Simulation summary

| Crystal | Symmetry | System | Theory | Remark | Result | expt. |
|---|---|---|---|---|---|---|
| Co5AlCu | I4mm | +1.6% biaxial strain in the (001) plane, other dimensions held | DFT (r2SCAN) | - | DOS within ~0.2 eV of E$_F$ 0.607 states/eV per atom; electron spin polarization in an energy window around E$_F$ -54.50 %; max. atomic spin moment m$_s$ 1.935 μB | - |
| palladium disulfide | Pnnm | - | DFT (r2SCAN) | - | atomic volume 17.8 Å3/atom | PdS2 (Pbca): volume 18.99 Å³/atom (diffraction) |
| MgBe$_3$SeTe$_3$ | R3m | - | DFT (PBEsol) | - | E$_{form}$ -0.55 eV atom⁻¹ | - |
| MgHgS2 | Pmc21 | - | DFT (PBEsol) | without LO-TO splitting | highest phonon wavenumber at q = 0 (without LO–TO splitting) 348 cm⁻¹ | - |
| TiGeSe | P4/nmm | uniaxial strain ε = +1% along [100] | hybrid DFT (HSE06) | - | calculated band gap 0.00 eV | - |
| Cs$_2$NaVClF$_5$ | I4mm | ferromagnetic (101) sheets with alternating magnetization | MVS | - | total magnetic moment per atom 0.00 μ_B/atom | - |
| LaAuPb | P6$_3$mc | strained +0.75% in shear between [1$\bar{1}$00] and [0001] | DFT (r2SCAN) | without LO-TO splitting | highest phonon wavenumber at q = 0 (without LO–TO splitting) 138 cm⁻¹ | - |
| Be2Ge2PSbAs2 | C2 | - | DFT (r2SCAN) | - | length of lattice vector a 12.21 Å; cell length b 5.478 Å; unit-cell parameter c 5.470 Å; calculated density 4.724 g/cm³; mean NN distance 2.272 Å | - |
| LaCo$_2$Zn$_2$ | I4/mmm | - | MACE-MPA-0 (machine-learned potential) | - | E$_{form}$ -0.14 eV atom⁻¹ | - |
| tetrafluorogermane | C2/c | under biaxial strain of +3% in the (010) plane, other dimensions fixed | GAM | - | CBM effective mass 0.78 m₀ | - |
| HfZrTiVS$_8$ | P2/m | - | rev-vdW-DF2 | - | atomic volume 20.0 Å3/atom | - |
| LaLu$_5$IrTe$_2$ | Amm2 | - | r2SCAN+SOC | - | DOS within ~0.2 eV of E$_F$ 0.720 states/eV per atom | - |